Simulation summary

TaTi3Si4 [Pmmm, orthorhombic] by r2SCAN → volume 14.8 Å³/atom
Ta2Se5 [Cmmm] by PBE → volume 28.8 Å³/atom
InB7N8 [Amm2, orthorhombic], at 2 GPa by rev-vdW-DF2 → volume 9.5 Å³/atom
AgNbO3 [R-3, rhombohedral] by MACE-MPA-0 (machine-learned potential) → volume 14.3 Å³/atom; vs observed: AgNbO3 (Pbcm): volume 12.15 Å³/atom (292 K, diffraction)
TiWSi4 [Amm2] by PBEsol → volume 13.8 Å³/atom
CsTiBr3 [P63/mmc], +2% biaxial strain in the (0001) plane by PBEsol → volume 30.9 Å³/atom; vs observed: unstrained CsTiBr3 (P63/mmc): volume 32.27 Å³/atom (diffraction)
AlB5P6 [Cm, monoclinic], uniaxially strained by -0.8% along [100] by GFN1-xTB (tight binding) → volume 13.4 Å³/atom
WPtPd [Imm2, orthorhombic], -3.6% isotropic strain within the (001) plane by PBEsol → volume 14.2 Å³/atom
RuNi [R-3m], -0.8% biaxial strain in the (0001) plane by PET-OMat-S (machine-learned potential) → volume 12.3 Å³/atom
Sb2SiO5 [Cmc2_1, orthorhombic] by AM05 → volume 13.5 Å³/atom
zinc-blende SiGe, -1% isotropic strain within the (001) plane by Tersoff (force field) → volume 21.0 Å³/atom
InGa4AsSb4 [R3m, rhombohedral], -1% isotropic strain within the (0001) plane by PET-OMat-S (machine-learned potential) → volume 29.6 Å³/atom